Within r2SCAN+U, Gd2Ni2O5 (Ima2, orthorhombic) is found to have a calculated energy band gap of 1.6 eV.
Within r2SCAN+rVV10, ZnGaPS (Pmm2, orthorhombic) is found to have a magnetic moment of 0.0 μB per atom.
The H_i defect in CoGa2Al6 (P-62m, hexagonal) was studied in r²SCAN, where its Eb of one added H atom equals -0.17 eV, its volume occupied by a single inserted H atom equals 2.7 Å3 and its total magnetic moment of the cell with one extra H atom relative to the pristine cell equals 0.00 μ_B.
The (112) surface of Pt4Zn3Al (I4/mmm) was studied in r²SCAN, where its vacuum work function equals 4.6 eV.
The V_O^× defect in wadeite-type Rb2TiSi3O9 (O-rich) was studied in r²SCAN, where its ΔEf equals 5.8 eV.
Within PBE0, cubic Ba2CaWO6 is found to have an atomic volume of 15 Å^3/atom. When Ba2CaWO6 (I4/m) is measured, the volume is 14.76 Å³/atom (diffraction).
CuRhTe4 (P21/c) was studied in r²SCAN, where its atomic volume equals 24 Å^3/atom.
Zr2TiN3(10-13) (P-3m1, trigonal) was studied in r²SCAN, where its vacuum work function equals 2.5 eV.
Within r2SCAN+rVV10, Mg3TeO6 (R3, rhombohedral) is found to have a magnetic moment of 0.0 μB per atom.
Within r²SCAN, NdMnSi (P4/nmm) is found to have a shear modulus of elasticity of 53 GPa and an E of 129 GPa.
Within the study of a defect (r2SCAN, along one configuration coordinate), N on S's site in Al2CS (I-42d) is found to have a full width at half maximum of the defect emission at 300 K of 0.36 eV and a Huang-Rhys factor of the defect of 5.7.
InGa3N4 (P-43m) was studied in HSE06, where its formation energy per atom equals -0.3 eV/atom.
CaGeO3 garnet was studied in HSE06, where its magnetic moment equals 0.0 μB per atom.
VCrGeC (P-3m1, trigonal) was studied in r²SCAN, where its density ρ equals 6.55 g/cc, its energy relative to competing phases equals 18 meV atom⁻¹, its E_coh per atom equals 5.21 eV/atom and its Fermi-level density of states equals 0.46 per eV per atom.
Within r²SCAN, Sr3CaTi4O12(2 0 -3) (C2, monoclinic) is found to have an ionization potential (IP) of 5.7 eV.
A dilute Si impurity in Hf4GaN2 (Cmcm, orthorhombic) was studied in r²SCAN, where its enthalpy of solution of Si substituting for N equals 0.76 eV, its heat of solution of silicon on the nitrogen sublattice at the solubility limit equals 2.21 eV and its misfit volume of substitutional silicon on the nitrogen sublattice equals 16.6 Å3.
Within the study of adsorption in HSE06 (starting from r2SCAN's structures), Cd5OS4(2 1 0) (I-4, tetragonal) (slab: large) (remark: at this coverage) is found to have an energy of hydrogen adsorption with the Heyd–Scuseria–Ernzerhof (HSE06) functional of -0.02 eV.
Sm3GaO6 (Cmc21, orthorhombic) was studied in r²SCAN, where its formation energy per atom equals -3.4 eV/atom.
NaSrAs (P-62m) was studied in HSE06, where its calculated energy band gap equals 1.6 eV.
NaCa3RuO6(01-12) (R-3c, rhombohedral) was studied in r²SCAN, where its γ_surf equals 1.2 J/m2.
Within r²SCAN, MnGa7Ta8F48 (P1, triclinic) is found to have an incompressibility of 8 GPa.
TaO(AsO4) (Pnma, orthorhombic) was studied in HSE06, where its calculated direct band gap equals 4.76 eV.
Within r²SCAN, MnFeAl (Pmmm, orthorhombic) is found to have a density ρ of 5.84 g/cc, an energy relative to competing phases of 96 meV atom⁻¹, an E_coh per atom of 3.97 eV/atom and a Fermi-level density of states of 0.53 per eV per atom.
AgAu4 (I4/m, tetragonal) was studied in r2SCAN+rVV10, where its calculated energy band gap equals 0.0 eV.